Co-Be-Ga compound Co₃BeGa₂ (space group P-3m1, #164) / DFT (PBE) / formation enthalpy: -0.3 eV/atom
Cr(III)-doped Cs₂KInF₆ pressurized to 4 GPa / embedded-cluster CASCI(3,5) on r2SCAN orbitals / ²E_g energy level: 1.970 eV / Stokes shift ΔE_S(⁴T_2): 0.348 eV / photon energy of the emitted light: 1.394 eV
Si: the Si(001) surface with 3 Si added, structure e11867 / PBEsol / total energy change from the initial state: 0.49 eV
Sc4Ni2Ga16H (space group I4mm), no spin / r2SCAN meta-GGA / cell volume per atom: 16 Å³ per atom
platinum silicide PtSi₃₉ (space group I-4, #82), no spin / r2SCAN meta-GGA / cell volume per atom: 20 Å³ per atom
Tm-Rh-Al compound TmRhAl (space group Pnma, #62) / r2SCAN meta-GGA (remark: 4f levels left out) / theoretical band gap: 0.0 eV
cadmium indium sulfide CdIn₂S₄ (space group I-4, #82) / HSE06+D3 / theoretical E_g (direct): 2.60 eV / ρ_calc: 4.51 g/cm^3 / energy relative to the most stable decomposition products: 62 meV/atom; vs experiment: CdIn2S4 (Fd-3m): smallest direct gap = 2.47 eV (300 K, photovoltaic effect), density = 5 g/cm³
HfZrO4 (space group P21) / r2SCAN meta-GGA / G: 113 GPa / E: 287 GPa
Sr2SeCl2 (space group P-3m1) / GW (G0W0 from r2SCAN) / theoretical band gap: 5.7 eV
Ba-Pt compound BaPt₃ (space group R-3m, #166) / r2SCAN meta-GGA / formation enthalpy: -0.7 eV/atom
AlOCl (space group Pmmn, #59) / HSE06+D3 / formation enthalpy: -2.6 eV/atom; vs experiment: formation enthalpy = -794.8 kJ/mol (powder, 298 K, solution calorimetry)
Be₃(BO₃)₂ (space group I-43m, #217) / r2SCAN meta-GGA / formation enthalpy: -2.8 eV/atom; vs experiment: Be3(BO3)2 (phase not stated): formation enthalpy = -3105 kJ/mol, or -2.926 eV/atom (298 K)